Calculated properties

## B1 hafnium mononitride
r²SCAN results
volume: 11.6 Å³ per atom
experimental value: volume = 11.53 Å³/atom (diffraction)

## Nb$_{3}$Te$_{0.25}$Au$_{0.75}$ (space group Pm$\bar{3}$n, no. 223), statistically disordered mixed crystal
r²SCAN results
mixing energy per atom (ΔE$_{mix}$): 9.4 meV/atom
interaction parameter Ω: 0.201 eV per shared site
net spin moment m$_{s}$: 0.00 μB per atom
mass per unit volume: 10.62 g/cm^3
relative volume deviation from Vegard's law: 0.1 %